tetragonal Hf₂Ge (I4/mcm), -1.5% uniaxial strain along [110]
functional: r2SCAN
lattice constant a: 6.561 Å
lattice constant c: 5.311 Å
density: 12.48 g/cm³
mean distance to the nearest neighbour: 2.760 Å
shortest distance from Ge to its first shell of neighbours: 2.655 Å
longest distance from Ge to its first shell of neighbours: 2.826 Å
experiment: unstrained Hf2Ge (I4/mcm): a = 6.595 Å (polycrystal, powder X-ray diffraction)

orthorhombic SrPd₂AsP₃ (Imm2)
functional: r2SCAN
lattice constant a: 5.687 Å
lattice constant b: 7.012 Å
lattice constant c: 7.121 Å
density: 5.477 g/cm³
mean distance to the nearest neighbour: 2.407 Å
shortest distance from As to its first shell of neighbours: 2.290 Å

trigonal NaCrSe₂ (P3̄m1)
functional: PBEsol
lattice constant a: 3.707 Å
lattice constant c: 6.813 Å
density: 4.771 g/cm³
mean distance to the nearest neighbour: 2.639 Å
shortest distance from Na to its first shell of neighbours: 2.971 Å
longest distance from Na to its first shell of neighbours: 2.971 Å

tetragonal ZnIn₂GeN₄ (I4̄2m)
functional: PBEsol
lattice constant a: 4.757 Å
lattice constant c: 9.381 Å
density: 6.629 g/cm³
mean distance to the nearest neighbour: 1.968 Å